When monoclinic ScIn5N6 (Cm, No. 8) is calculated with GGA-PBE, the conduction-band effective mass is 0.08 m₀. When trigonal Cd5Mg3S7Se (P3m1, No. 156) is calculated with MACE-MPA-0 (machine-learned potential) (remark: without LO-TO splitting), the top zone-centre optical mode is 349 1/cm. We ran r²SCAN on trigonal Sc2YN3 (P-3m1, No. 164) and found that its configurational energy (P2/m ordering taken as zero) is -17.29 meV atom⁻¹. We ran PET-OMat-S (machine-learned potential) on cubic In2RuLi (Fm-3m, No. 225) and found that its isotropic shear modulus μ (Hill approximation) is 36.87 GPa, its VRH Young's modulus is 97.35 GPa, its c11 is 112.0 GPa, its c12 is 79.23 GPa, its c44 is 62.88 GPa and its isotropic Poisson ratio (VRH) is 0.320. We ran LDA on Mo3VS8 (Pmm2) (+0.5% biaxial strain in the (010) plane) and found that its electronic density of states near the Fermi level (within about 0.4 eV) is 0.239 states/eV per atom. When trigonal TaSi2C3 (P3m1, No. 156) (-2.4% biaxial (0001) strain at constant perpendicular cell length) is calculated with optB88-vdW, the electronic density of states near the Fermi level (within about 0.4 eV) is 0.215 states/eV per atom. When Mg2CdZn3Se6 (P3m1) is calculated with HSE06@PBE, the calculated minimum direct energy gap is 2.035 eV. When trigonal LiNaS2 (P3m1, No. 156) is calculated with TASK, the directionally averaged hole effective mass (harmonic mean) is 1.318 m₀. We ran GGA-PBEsol on CrB4 (Pnnm) and found that its electronic density of states near the Fermi level (within about 0.4 eV) is 0.118 states/eV per atom. When monoclinic Ni2CoMn (C2/m, No. 12) is calculated with MEAM (force field) (remark: without LO-TO splitting), the top zone-centre optical mode is 282 1/cm. We ran LDA on CuF2 (P42/mnm) and found that its electronic density of states near the Fermi level (within about 0.2 eV) is 1.020 states/eV per atom. We ran r²SCAN on Ti3Mo3Al4 (Amm2) and found that its electronic density of states near the Fermi level (within about 0.2 eV) is 0.365 states/eV per atom. We ran SCAN on Cr2AlB2 (Cmmm) and found that its electronic density of states near the Fermi level (within about 0.2 eV) is 0.532 states/eV per atom. When rhombohedral Sn2Cu3Pd3 (R3m, No. 160) is calculated with GGA-PBE, the electronic density of states near the Fermi level (within about 0.2 eV) is 0.339 states/eV per atom. We ran SevenNet-l3i5 (machine-learned potential) on orthorhombic Ru2PbSrO6 (Pmn21, No. 31) and found that its formation energy is -1.4 eV/atom. We ran SCAN on VW2PtS8 (P3m1) (at 1 GPa) and found that its magnetization M is 0.1 μB/atom. When cubic gallium antimonide (GaSb) (F-43m, No. 216) (cell parameters taken from GaBi) is calculated with GGA-PBEsol (remark: without LO-TO splitting), the top zone-centre optical mode is 192 1/cm. In the lab, unstrained GaSb (zinc blende, F-43m) shows a highest zone-centre phonon of 225.6 cm⁻¹ (Raman scattering). We ran r²SCAN on a sheet of HfSSe (remark: doubtful) and found that its conduction band minimum below the vacuum level is 4.9 eV. When cubic HfNF (F-43m, No. 216) is calculated with PET-MAD-S 1.6+D3(BJ) (machine-learned potential), the wavenumber of the lowest-lying optical phonon at the Brillouin zone centre (negative if imaginary) is 230.8 1/cm. We ran PET-MAD-S 1.6+D3(BJ) (machine-learned potential) on an ultrathin sheet of Ga5AlSe6 (remark: without LO-TO splitting) and found that its top zone-centre optical mode is 389 1/cm. We ran HSE06@PBE on NaNbO3 (R3m) (+3.6% biaxial strain in the (11-20) plane, other dimensions held) and found that its calculated electronic band gap is 4.6 eV. Measurements on unstrained NaNbO3 (Pbcm) find a band gap of 3.4 eV (photoconductivity). We ran PBE+U on trigonal V2TiSr3O9 (P-3m1, No. 164) and found that its mean atomic volume is 13 Å^3/atom. We ran GGA-PBEsol on cubic barium fluoride (Fm-3m, No. 225) and found that its static dielectric constant κ is 8. In the lab, it shows a static permittivity of 7.33 (cubic, at 2 MHz). When Sb (Pm-3m) (at 0.5 GPa) is calculated with GGA-PBE, the total density of states (TDOS) at EF is 0.487 states/eV per atom and the ⟨vF⟩ is 15.98 10⁵ m/s.